Computed values

r2SCAN+rVV10 run on Ga2Ba5 (Ibam) finished: volume = 40.4 Å³ per atom
r²SCAN run on Re2WC2 (P6_3/mmc) finished: volume = 11.1 Å³ per atom
r²SCAN run on Ti4TaW5N10 (Cm) finished: volume = 9.9 Å³ per atom
r2SCAN+rVV10 run on SnTe (P2_13) finished: volume = 32.8 Å³ per atom [experiment: SnTe (Fm-3m): volume 31.11 Å³/atom (diffraction)]